Relaxed structures from a DFT study of Ge on Ba's site in BaTiO3 (P4mm)

They can include metastable forms and reference structures, such as a clean host or a free molecule. Learned potentials proposed many of the starting structures, and made any amorphous part.

A periodic cell (Ba11GeO36Ti12), relaxed in r2SCAN with forces of up to 0.14 eV/Å left:
60
Lattice="-3.972 -7.944 -4.1134 3.972 -7.944 4.1134 -7.944 3.972 4.1134" pbc="T T T"
Ti -5.895 -6.019 -2.195
O -1.958 -11.937 -2.005
O -3.959 -9.963 -1.973
O -5.981 -7.932 -1.972
O -1.946 -7.942 -1.976
O -7.967 -5.934 -2.002
O -3.961 -5.92 -1.979
O -1.955 -3.943 -2.013
Ba -3.978 -7.943 -0.039
Ba -0.016 -7.941 -0.016
Ba -7.968 -3.981 -0.036
Ba -3.983 -3.979 -0.01
Ba -0.028 -3.949 -0.03
O -2.017 -13.867 0.12
O -5.963 -9.934 0.148
O -1.989 -9.927 0.128
O -9.902 -5.989 0.117
O -5.962 -5.966 0.128
O -1.982 -5.962 0.119
O -5.958 -1.978 0.116
O -2.014 -2.013 0.108
Ti -10.013 -5.901 1.919
Ti -9.968 -2.044 1.92
Ti -1.979 -1.963 1.911
Ti -1.998 -9.957 1.96
Ti -5.937 -9.9 1.979
Ti -6.02 -5.952 1.961
Ti -2.034 -5.97 1.955
Ti -5.984 -1.997 1.956
O -1.971 -11.893 2.123
O -3.988 -9.951 2.114
O 0.023 -9.9 2.101
O -5.982 -7.964 2.125
O -1.983 -7.944 2.121
O -7.92 -5.956 2.115
O -3.953 -5.968 2.108
O 0.038 -5.99 2.108
O -5.953 -3.968 2.11
O -1.965 -3.976 2.112
O -7.927 -1.987 2.11
O -3.962 -1.972 2.103
O -5.984 0.022 2.117
O -6.081 -11.916 2.201
O -7.934 -10.058 2.196
Ba -3.957 -3.963 4.018
Ba -7.969 -7.974 4.085
Ba -3.958 -7.935 4.09
Ba 0.031 -7.947 4.09
Ba -0.007 -3.973 4.097
Ba -3.971 -0.008 4.086
O -5.92 -9.896 4.232
O -5.944 -5.943 4.236
O -1.987 -5.946 4.245
O -5.944 -1.996 4.237
Ti -5.991 -6.007 6.082
Ti -1.935 -5.99 6.088
Ti -6.009 -1.939 6.084
O -3.973 -5.823 6.308
O -5.813 -3.969 6.314
Ge -3.998 -3.982 7.4
